DFT results

Crystal & Symmetry & System & Theory & Remark & Result & measured \\
\hline
Al$_{2}$Fe$_{3}$Mo$_{3}$C$_{2}$ & P-4m2 & neutral molybdenum antisite on the iron site (10-fold site), 30 atoms per supercell & DFT (PBE) & - & DOS within ~0.4 eV of E$_{F}$ 0.799 states/eV per atom; spin polarization near the Fermi level -22.22 %; total magnetic moment per cell 13.65 μB; maximum spin magnetic moment on a single atom 1.734 μB & - \\
cobalt metastannate (CoSnO$_{3}$) & R3c & - & PET-OMat-S (machine-learned potential) & not the ground state & elastic tensor component C$_{44}$ 74.42 GPa; highest phonon frequency at q = 0 for the cell used in the calculation 629.5 cm^-1; Poisson's ratio ν$_{H}$ in the Hill approximation 0.309; speed of sound (longitudinal, polycrystalline) 6.389 km/s; shear sound speed (polycrystalline) 3.359 km/s; θ$_{D}$ from elastic constants 493.3 K & - \\
MoTaTe$_{3}$Se & - & free-standing 2D crystal & WC & - & ΔE$_{f}$ -0.30 eV atom⁻¹ & - \\
α-tungstic oxide & P4/ncc & - & DFT (PBE) & - & theoretical energy band gap 0.78 eV & WO3 (monoclinic, P21/c): band gap 2.8 eV \\
VSi2 & - & (0001) film, about 8 Å thick, with Ta for the outermost V & r2SCAN meta-GGA & doubtful & work function 3.83 eV & - \\
MnNi & P4/mmm & - & DFT (PBEsol) & - & unit-cell edge length a 2.478 Å; unit cell dimension c 3.568 Å & a = 2.6, c = 3.55 Å (L1_0, small primitive tetragonal cell) \\
ScZnInO4 & R3m & - & MACE-MPA-0 (machine-learned potential) & - & B$_{0}$ 135 GPa & - \\
ordered Ta$_{0.5}$Nb$_{0.5}$P & Pc & - & DFT-LDA & - & theoretical energy band gap 0.00 eV & - \\
palladium monosilicide (PdSi) & P4/nmm & (001) surface plane, 15.1 Å thick film & PW91 & doubtful & DOS within ~0.2 eV of E$_{F}$ 0.220 states/eV per atom & - \\
half-Heusler PdScSb & - & - & r2SCAN meta-GGA & - & theoretical energy band gap 0.33 eV & band gap 0.23 eV \\
Ta$_{4}$CN & P-3m1 & tantalum-site zirconium (next to 3 C), 1 of 16 replaced & DFT (PBEsol) & - & DOS within ~0.4 eV of E$_{F}$ 0.331 states/eV per atom & - \\
orthorhombic cesium lead tribromide (010) & - & 6.8 Å thick film & DFT (PBEsol) & - & specific surface energy 0.19 J/m² & - \\
Al$_{2}$SrSi$_{2}$ & P-3m1 & aluminum-site zinc, 1 of 12 replaced & DFT (PBE) & - & unit-cell edge length a 4.198 Å; unit cell dimension c 7.464 Å; mean dopant–neighbour distance over the 4 closest atoms 2.566 Å; volume change per atom -0.024 % & - \\
HgPb2Sn & Cm & - & DFT (PBEsol) & - & DOS within ~0.4 eV of E$_{F}$ 0.484 states/eV per atom; highest phonon frequency at q = 0 for the cell used in the calculation 97.22 cm^-1 & - \\
Al$_{2}$YSi$_{2}$ (11-20) & P-3m1 & 10.4 Å thick film & WC & doubtful: it includes the strain energy of another functional's geometry & specific surface energy 1.20 J/m² & - \\
FeB-type TiSi & Pnma & (001) surface, 10.0 Å film & DFT (PBEsol) & doubtful: it includes the strain energy of another functional's geometry & specific surface energy 2.70 J/m² & - \\